{"formula": "Cl3CuMg", "sg": "R-3, rhombohedral", "xc": "r²SCAN", "remark": "doubtful: it relaxed to a cell whose proportions differ from the given one's by over 8%", "formation energy per atom [eV atom⁻¹]": -1.51}
{"formula": "CrPt2V", "sg": "P4/mmm, tetragonal", "xc": "PET-OMat-S (machine-learned potential)", "formation energy per atom [eV atom⁻¹]": -0.35}
{"formula": "CoMgTi2", "sg": "F-43m, cubic", "xc": "HSE", "remark": "doubtful: it includes the strain energy of another functional's geometry", "formation energy per atom [eV atom⁻¹]": 0.11}
{"formula": "AgAuIn2Te4", "sg": "I-42m", "xc": "r²SCAN", "formation energy per atom [eV atom⁻¹]": -0.33}
{"formula": "Nb3Mo3PbGe", "sg": "R3", "xc": "vdW-DF3-opt1", "formation energy per atom [eV atom⁻¹]": -0.04}
{"formula": "C2Y", "sg": "C2/c, monoclinic", "xc": "r²SCAN", "formation energy per atom [eV atom⁻¹]": -0.45, "lab value": "C2Y (I4/mmm): formation enthalpy -90.9 kJ/mol, or -0.314 eV per atom (give or take 0.059, at 298 K, by Knudsen effusion mass spectrometry)"}
{"formula": "CGeSi3", "sg": "C2/m, monoclinic", "xc": "DFT-LDA", "remark": "doubtful: it includes the strain energy of another functional's geometry", "formation energy per atom [eV atom⁻¹]": 0.32}
{"formula": "CsHg", "sg": "P-1, triclinic", "xc": "HSE", "formation energy per atom [eV atom⁻¹]": -0.22}
{"formula": "Rb2Sc2Sb2S", "sg": "I4/mmm", "xc": "PET-MAD-S 1.6 (machine-learned potential)", "formation energy per atom [eV atom⁻¹]": -1.25}
{"formula": "MoNi2Si2", "sg": "I4/mmm, tetragonal", "xc": "SCAN", "remark": "doubtful: it includes the strain energy of another functional's geometry", "formation energy per atom [eV atom⁻¹]": -0.38}
{"formula": "Si2Sn", "sg": "Fm-3m, cubic", "xc": "r2SCAN+SOC", "remark": "doubtful: it includes the strain energy of another functional's geometry", "formation energy per atom [eV atom⁻¹]": 0.91}
{"formula": "Bi2Se6Sr3", "sg": "R-3m, rhombohedral", "xc": "BEEF-vdW", "remark": "doubtful: it includes the strain energy of another functional's geometry", "formation energy per atom [eV atom⁻¹]": -1.31}
{"formula": "GePb4Te5", "sg": "I4, tetragonal", "xc": "GGA-PBEsol", "formation energy per atom [eV atom⁻¹]": -0.30}
{"formula": "AuCoMgTa", "sg": "P4mm, tetragonal", "xc": "r²SCAN", "formation energy per atom [eV atom⁻¹]": -0.12}
{"formula": "Ba2CuInO3S", "sg": "P4/nmm, tetragonal", "xc": "MACE-MPA-0 (machine-learned potential)", "formation energy per atom [eV atom⁻¹]": -1.86}
{"formula": "Cs4HClBr2", "sg": "P2/m", "xc": "r²SCAN", "formation energy per atom [eV atom⁻¹]": -1.67}
{"formula": "SrHF", "sg": "P4/nmm", "xc": "SevenNet-l3i5 (machine-learned potential)", "formation energy per atom [eV atom⁻¹]": -2.21}
{"formula": "Al4Rh2Ru", "sg": "R3m, rhombohedral", "xc": "GGA-PBEsol", "formation energy per atom [eV atom⁻¹]": -0.36}
{"formula": "K2MgSSe3Zr", "sg": "C2/m, monoclinic", "case": "C2/m order with 50% unlike pairs", "xc": "r²SCAN", "formation energy per atom [eV atom⁻¹]": -1.59}
{"formula": "Mg3Cu2Zn", "sg": "Cmmm", "xc": "GGA-PBEsol", "formation energy per atom [eV atom⁻¹]": -0.07}
{"formula": "ScPt6Cd", "sg": "P4/mmm", "xc": "r2SCAN+SOC", "formation energy per atom [eV atom⁻¹]": -0.66}
{"formula": "C9H7P3", "sg": "P-1, triclinic", "xc": "r2SCAN+D3(BJ)", "remark": "doubtful: it includes the strain energy of another functional's geometry", "formation energy per atom [eV atom⁻¹]": 0.25}
{"formula": "N2O3Sc6", "sg": "C2/m, monoclinic", "xc": "HSE", "formation energy per atom [eV atom⁻¹]": -2.46}
{"formula": "BiCoSbSn", "sg": "Pm, monoclinic", "xc": "GGA-PBEsol", "formation energy per atom [eV atom⁻¹]": 0.37}
{"formula": "Mg2Ni9Sc", "sg": "R-3m, rhombohedral", "xc": "MS1", "remark": "doubtful: it includes the strain energy of another functional's geometry", "formation energy per atom [eV atom⁻¹]": -0.23}
{"formula": "Al2CO", "sg": "R-3m", "xc": "r2SCAN+rVV10", "remark": "doubtful: it includes the strain energy of another functional's geometry", "formation energy per atom [eV atom⁻¹]": -1.51}
{"formula": "Cd5Mg2STe6", "sg": "Cm, monoclinic", "xc": "GGA-PBEsol", "formation energy per atom [eV atom⁻¹]": -0.53}
{"formula": "Pb2Se3Sn2Te", "sg": "P4mm, tetragonal", "xc": "HSE", "remark": "doubtful: it includes the strain energy of another functional's geometry", "formation energy per atom [eV atom⁻¹]": -0.44}
{"formula": "MoPt3", "sg": "R-3m, rhombohedral", "xc": "HSE", "formation energy per atom [eV atom⁻¹]": -0.20}
{"formula": "CoIn2Mg2PdZr2", "sg": "P-4m2, tetragonal", "xc": "SevenNet-l3i5 (machine-learned potential)", "remark": "doubtful: it relaxed to a cell whose proportions differ from the given one's by over 8%", "formation energy per atom [eV atom⁻¹]": -0.23}
{"formula": "InGa7Se7S", "sg": "P3m1", "xc": "r2SCAN+D3(BJ)", "formation energy per atom [eV atom⁻¹]": -0.68}
{"formula": "Mg3RuPd2InGa2", "sg": "Amm2", "xc": "BEEF-vdW", "formation energy per atom [eV atom⁻¹]": -0.41}